- Ti<sub>2</sub>SiGe [Pmma], (010) biaxial strain, ε = +1%: DFT-r2SCAN distance from Ge to its farthest first-shell neighbor 2.616 angstrom, strain perpendicular to the (010) plane -1.092 %
- In<sub>4</sub>GaBi<sub>5</sub> [I-4m2]: DFT-PBE (remark: doubtful) DOS within ~0.2 eV of E<sub>F</sub> 0.136 states/eV per atom
- YInGa<sub>2</sub>O<sub>6</sub> [Cm]: DFT-PBE computed electronic band gap 2.0 eV
- K<sub>2</sub>AgGaCl<sub>6</sub> [Fm-3m], (111) biaxial strain, ε = -0.5%: DFT-PBE computed direct gap E<sub>g</sub>,dir 0.733 eV
- AgCuAu<sub>2</sub>Sn<sub>2</sub> [Immm], (010) biaxial strain, ε = +2%: revTPSS DOS within ~0.2 eV of E<sub>F</sub> 0.367 states/eV per atom
- MgHg<sub>2</sub>ZnTe<sub>4</sub> [Pmm2]: SevenNet-0 (machine-learned potential) volume 34 A^3/atom
- hexagonal tungsten mononitride [P-6m2]: LAK volume 10 A^3/atom; vs experimental value: volume 10.23 Å³/atom (diffraction)
- Sr<sub>3</sub>Bi<sub>2</sub>O<sub>8</sub> [R-3m]: DFT-r2SCAN volume 17 A^3/atom
- orthorhombic barium titanate, (100) biaxial strain, ε = +2.4%: SevenNet-l3i5 (machine-learned potential) softest optical mode frequency at q = 0 (negative if unstable) 136.0 cm-1
- Ba<sub>3</sub>TaTi<sub>2</sub>O<sub>9</sub> [P4/mmm]: DFT-PBE volume 13 A^3/atom
- rock-salt TiN [Fm-3m]: LDA (VWN) DOS within ~0.2 eV of E<sub>F</sub> 0.406 states/eV per atom, average v<sub>F</sub> 7.248 10⁵ m/s
- MgZnSn<sub>2</sub>O<sub>6</sub> [Cm]: MACE-MPA-0 (machine-learned potential) incompressibility 42 GPa